Relaxed structures from a DFT study of Zr on Sb's site in Sb2S3 (Pnma)

They can include metastable forms and reference structures, such as a clean host or a free molecule. Learned potentials proposed many of the starting structures, and made any amorphous part.

A periodic cell (S36Sb23Zr, charge -1), relaxed in DD-RSH-CAM:
60
Lattice="0 0 -11.2231 0 -11.4668 0 -11.522 0 0" pbc="T T T"
Zr -0.014 -10.59 -11.068
Sb -9.697 -6.994 -10.61
Sb -1.817 -6.998 -10.595
Sb -5.75 -6.913 -10.453
S -5.773 -1.19 -10.392
S -9.887 -0.995 -10.356
S -1.665 -1.002 -10.313
S -9.701 -9.268 -9.61
S -1.825 -9.272 -9.604
S -5.768 -9.186 -9.545
Sb -11.519 -2.291 -9.086
Sb -7.25 -2.59 -8.989
Sb -4.325 -2.59 -8.947
S -3.808 -6.353 -8.782
S -11.516 -6.322 -8.796
S -7.708 -6.324 -8.798
S -7.527 -0.678 -7.273
S -4.013 -0.676 -7.274
Sb -11.504 -8.263 -7.192
Sb -7.674 -8.258 -7.225
Sb -3.824 -8.286 -7.205
S -11.501 -0.519 -7.248
S -9.561 -3.527 -6.514
S -1.931 -3.521 -6.54
S -5.755 -3.554 -6.227
S -9.589 -7.159 -5.976
S -5.741 -7.203 -5.978
S -1.899 -7.169 -5.98
Sb -9.575 -1.263 -5.621
Sb -1.929 -1.278 -5.61
Sb -5.764 -1.209 -5.473
Sb -11.521 -4.552 -4.844
Sb -7.698 -4.61 -4.723
Sb -3.825 -4.611 -4.721
S -0.019 -9.994 -4.574
S -7.724 -9.981 -4.539
S -3.828 -9.99 -4.541
S -0.004 -2.296 -3.871
S -7.746 -2.387 -3.701
S -3.752 -2.374 -3.718
Sb -9.652 -8.932 -3.259
Sb -5.78 -8.917 -3.303
Sb -1.907 -8.938 -3.263
S -5.739 -5.277 -2.998
S -9.672 -5.212 -2.989
S -1.835 -5.218 -2.99
S -5.767 -10.911 -1.815
S -9.705 -10.912 -1.738
S -1.841 -10.916 -1.731
Sb -9.611 -3.192 -1.566
Sb -5.739 -3.209 -1.614
Sb -1.891 -3.205 -1.548
S -7.695 -8.03 -1.066
S -3.835 -8.034 -1.057
S -0.002 -8.183 -0.953
S -7.653 -4.221 -0.276
S -3.832 -4.232 -0.262
S -11.507 -4.228 -0.171
Sb -7.715 -10.27 -0.081
Sb -3.839 -10.278 -0.085

A periodic cell (S36Sb23Zr, atomic moments summing to 0.5 μB), relaxed in r2SCAN+rVV10:
60
Lattice="0 0 -11.2231 0 -11.4668 0 -11.522 0 0" pbc="T T T"
Zr -0.081 -10.421 -11.125
Sb -1.877 -6.993 -10.555
S -10.208 -1.017 -10.591
Sb -9.671 -6.937 -10.549
Sb -5.77 -6.923 -10.445
S -1.968 -1.342 -10.176
S -5.746 -1.438 -10.127
S -9.726 -9.253 -9.599
S -1.854 -9.295 -9.572
S -5.79 -9.213 -9.508
Sb 0.001 -2.381 -9.007
Sb -7.626 -2.563 -8.874
Sb -3.851 -2.492 -8.863
S -7.723 -6.3 -8.758
S -0.021 -6.276 -8.766
S -3.824 -6.318 -8.742
S -7.637 -0.543 -7.357
S -11.477 -0.476 -7.334
S -3.799 -0.502 -7.322
Sb -11.521 -8.258 -7.164
Sb -7.69 -8.281 -7.193
Sb -3.838 -8.288 -7.172
S -9.545 -3.457 -6.556
S -5.685 -3.431 -6.579
S -1.857 -3.428 -6.576
S -9.595 -7.143 -5.951
S -5.756 -7.199 -5.945
S -1.911 -7.161 -5.923
Sb -9.519 -1.174 -5.612
Sb -5.699 -1.17 -5.579
Sb -1.849 -1.169 -5.583
Sb -11.509 -4.541 -4.877
Sb -7.675 -4.558 -4.836
Sb -3.83 -4.556 -4.826
S -7.726 -9.998 -4.552
S -0.011 -9.987 -4.574
S -3.842 -10.022 -4.531
S -11.475 -2.294 -3.842
S -7.628 -2.299 -3.845
S -3.788 -2.295 -3.821
Sb -9.63 -8.868 -3.283
Sb -5.785 -8.936 -3.285
Sb -1.918 -8.961 -3.237
S -9.552 -5.219 -3.103
S -5.712 -5.219 -3.068
S -1.87 -5.211 -3.088
S -5.808 -10.979 -1.793
S -9.715 -10.872 -1.773
S -1.867 -10.978 -1.702
Sb -9.564 -3.196 -1.625
Sb -1.871 -3.198 -1.598
Sb -5.696 -3.21 -1.546
S -7.703 -8.052 -1.025
S -3.866 -8.077 -1.032
S -0.009 -8.079 -1.007
S -11.446 -4.259 -0.282
S -7.65 -4.256 -0.288
S -3.762 -4.281 -0.27
Sb -7.795 -10.322 -0.061
Sb -3.945 -10.339 -0.045
